When Heusler Fe2SnTi (under biaxial strain of -1.6% in the (001) plane) is calculated with PET-OMat-S (machine-learned potential) (remark: without LO-TO splitting), the highest-frequency Γ mode without LO–TO splitting is 270 cm⁻¹. We ran DFT-PBEsol on ZrMo3N4 (space group C2/m) (remark: without LO-TO splitting) and found that its highest-frequency Γ mode without LO–TO splitting is 650 cm⁻¹. When an isolated sheet of InTe (biaxial in-plane strain ε = +2%) is calculated with DFT-PBE (remark: without LO-TO splitting), the highest-frequency Γ mode without LO–TO splitting is 189 cm⁻¹. When an isolated sheet of Ga2SeTe2 is calculated with DFT-PBE (remark: without LO-TO splitting), the highest-frequency Γ mode without LO–TO splitting is 219 cm⁻¹. We ran rigid-ion Morse (force field) on SnGeO4 (space group I-4m2) (remark: without LO-TO splitting) and found that its highest-frequency Γ mode without LO–TO splitting is 838 cm⁻¹. When C3MoNbTa (space group Imm2) is calculated with PET-OMat-S (machine-learned potential) (remark: without LO-TO splitting), the highest-frequency Γ mode without LO–TO splitting is 655 cm⁻¹. We ran PET-MAD-S 1.6 (machine-learned potential) on Al4Ga4P7Sb (space group Pm) (remark: without LO-TO splitting) and found that its highest-frequency Γ mode without LO–TO splitting is 449 cm⁻¹. We ran DFT-PBEsol on Al2NiPt (space group P4/mmm) (shear strain of +3.38% between the [010] and [001] directions) (remark: without LO-TO splitting) and found that its highest-frequency Γ mode without LO–TO splitting is 387 cm⁻¹. When SiGe (space group P-6m2) (+2.4% biaxial strain in the (10-10) plane, other dimensions held) is calculated with DFT-PBE (remark: without LO-TO splitting), the highest-frequency Γ mode without LO–TO splitting is 450 cm⁻¹. In the lab, Si0.5Ge0.5 (diamond-type random alloy, Fd-3m) shows a highest zone-centre phonon of 490 cm⁻¹ (film, 300 K, Raman scattering). We ran DFT-PBEsol on Al3Au (space group Pm-3m) (remark: without LO-TO splitting) and found that its highest-frequency Γ mode without LO–TO splitting is 298 cm⁻¹. When orthorhombic BLaO3 (pressurized to 6 GPa) is calculated with SevenNet-0 (machine-learned potential) (remark: without LO-TO splitting), the highest-frequency Γ mode without LO–TO splitting is 1355 cm⁻¹. We ran DFT-PBE on BBe2F2O3Rb (space group R32) (remark: without LO-TO splitting) and found that its highest-frequency Γ mode without LO–TO splitting is 1265 cm⁻¹. When rutile GeO2 (ε_[001] = -2.4%, uniaxial) is calculated with rigid-ion Morse (force field) (remark: without LO-TO splitting), the highest-frequency Γ mode without LO–TO splitting is 982 cm⁻¹. Measurements on unstrained GeO2 (rutile, P42/mnm) find a highest zone-centre phonon of 870 cm⁻¹ (single crystal, nonpolarized backscattering Raman). We ran PET-OMAD-S (machine-learned potential) on N7Sc4Y3 (space group C2/m) (ordered C2/m structure with 48% unlike-atom pairs) (remark: without LO-TO splitting) and found that its highest-frequency Γ mode without LO–TO splitting is 630 cm⁻¹. We ran DFT-r2SCAN on AlN (space group P6_3/mmc) (remark: without LO-TO splitting) and found that its highest-frequency Γ mode without LO–TO splitting is 805 cm⁻¹. As measured, AlN (F-43m) has a highest zone-centre phonon of 646 cm⁻¹ (film, infrared spectroscopic ellipsometry). When O6Pb2SnTi (space group Pmm2) is calculated with SevenNet-0 (machine-learned potential) (remark: without LO-TO splitting), the highest-frequency Γ mode without LO–TO splitting is 682 cm⁻¹. We ran PET-OMat-S (machine-learned potential) on Br3CuRb4Sb (space group P-6m2) (remark: without LO-TO splitting) and found that its highest-frequency Γ mode without LO–TO splitting is 363 cm⁻¹. We ran PET-OMat-S (machine-learned potential) on CZr (space group P6_3mc) (in the unit cell of SnC) (remark: without LO-TO splitting) and found that its highest-frequency Γ mode without LO–TO splitting is 628 cm⁻¹. We ran DFT-PBE on L12 GeNi3 (remark: without LO-TO splitting) and found that its highest-frequency Γ mode without LO–TO splitting is 279 cm⁻¹. When GeO8Ti3 (space group P312) (ε_[0001] = -1.5%, uniaxial) is calculated with DFT-r2SCAN (remark: without LO-TO splitting), the highest-frequency Γ mode without LO–TO splitting is 1047 cm⁻¹. We ran DFT-PBE on C2MoSi (space group P-4m2) (remark: without LO-TO splitting) and found that its highest-frequency Γ mode without LO–TO splitting is 702 cm⁻¹. We ran DFT-PBEsol on Li2HCl (space group R-3m) (+1% uniaxial strain along [1-100]) (remark: without LO-TO splitting) and found that its highest-frequency Γ mode without LO–TO splitting is 744 cm⁻¹. When K2TaNbO6 (space group P4/mmm) is calculated with PET-OMat-S (machine-learned potential) (remark: without LO-TO splitting), the highest-frequency Γ mode without LO–TO splitting is 788 cm⁻¹. When chalcopyrite MgN2Si (under biaxial strain of -2.4% in the (001) plane) is calculated with CHGNet 0.3.0 (machine-learned potential) (remark: without LO-TO splitting), the highest-frequency Γ mode without LO–TO splitting is 757 cm⁻¹. Measurements on unstrained MgN2Si (wurtzite-derived orthorhombic, Pna21) find a highest zone-centre phonon of 1026 cm⁻¹ (powder, Raman).